How well do first-principles methods describe Sr3Fe2O5Cl2 (I4/mmm)?

### Volume
| source | value | notes |
|---|---|---|
| PBE | 15.99 Å³/atom | calculated |
| r2SCAN+U | 15.57 Å³/atom | calculated |
| r2SCAN+rVV10 | 15.23 Å³/atom | calculated |
| r2SCAN | 15.49 Å³/atom | calculated |
| r2SCAN+U+rVV10 | 15.32 Å³/atom | calculated |
| PBE+D3(BJ) | 15.19 Å³/atom | calculated |
| expt. | 15.31 Å³/atom | diffraction |
| expt. | 15.40 Å³/atom | diffraction |

### Lattice constant a
| source | value | notes |
|---|---|---|
| PBE+D3(BJ) | 3.912 Å | calculated |
| expt. | 3.938 Å | diffraction |
| expt. | 3.947 Å | powder XRD |
| expt. | 3.942 Å | diffraction |

### Lattice constant c
| source | value | notes |
|---|---|---|
| PBE+D3(BJ) | 23.83 Å | calculated |
| expt. | 23.799 Å | powder XRD |
| expt. | 23.69 Å | diffraction |

### Band gap
| source | value | notes |
|---|---|---|
| PBE+D3(BJ) | 0.00 eV | calculated |
| r2SCAN+U | 2.64 eV | calculated |
| r2SCAN+rVV10 | 1.79 eV | calculated |
| r2SCAN+U+rVV10 | 2.64 eV | calculated |
| PBE | 0.00 eV | calculated |
| r2SCAN | 1.80 eV | calculated |
| HSE06 | 3.66 eV | calculated |
| expt. | 2.2 eV | ellipsometry |

### Néel temperature
| source | value | notes |
|---|---|---|
| r2SCAN linear response, Monte Carlo | 552 K | calculated |
| r2SCAN | 550 K | calculated |
| expt. | 590 K | by neutron diffraction, on a powder |